Simulation summary

SrIn$_{2}$As$_{2}$ [P6$_{3}$/mmc, hexagonal]
functional: HSE06
isotropic shear modulus: 32.9 GPa
isotropic Young's modulus: 80.8 GPa
isotropic Poisson's ratio: 0.228
elastic constant C11: 95.7 GPa
elastic constant C12: 26.3 GPa
elastic constant C13: 27.1 GPa

orthorhombic molybdenum trioxide
functional: r2SCAN0
remark: the highest polar mode's
TO phonon at Γ: 1122 cm⁻¹

NaSc(SeO₃)₂ [Pnma]
functional: r2SCAN+rVV10
lattice constant a: 12.641 Å
lattice constant b: 5.480 Å
lattice constant c: 8.083 Å
measured: a = 12.807, b = 5.465, c = 8.141 Å (298 K, diffraction, on the paper's own axes)

alpha-manganese(III) oxide [Pbca, orthorhombic]
functional: PET-OMATPES (a learned potential that was trained on r2SCAN), at its own relaxed structure and not DFT's
remark: in space group Pa-3
formation energy: -2.11 eV/atom
measured: formation enthalpy = -958 kJ/mol (orthorhombic)

rock-salt zirconium carbide [Fm$\bar{3}$m, cubic]
functional: HSEsol
volume: 12.7 Å³/atom
measured: volume = 12.98 Å³/atom (298 K, diffraction)

CeCo3B2 [P6/mmm]
functional: r2SCAN+rVV10
formation energy: -0.40 eV/atom

aluminum bromide [P2$_{1}$/c, monoclinic]
functional: PBEsol
remark: it relaxed far from the starting structure
volume: 39.3 Å³/atom
measured: volume = 34.16 Å³/atom (293 K, diffraction)

orthorhombic silicon disulfide [Ibam, orthorhombic]
functional: LAK
lattice constant a: 5.580 Å
lattice constant b: 9.775 Å
lattice constant c: 5.546 Å
measured: a = 5.564 Å (structure determination, on the paper's own axes)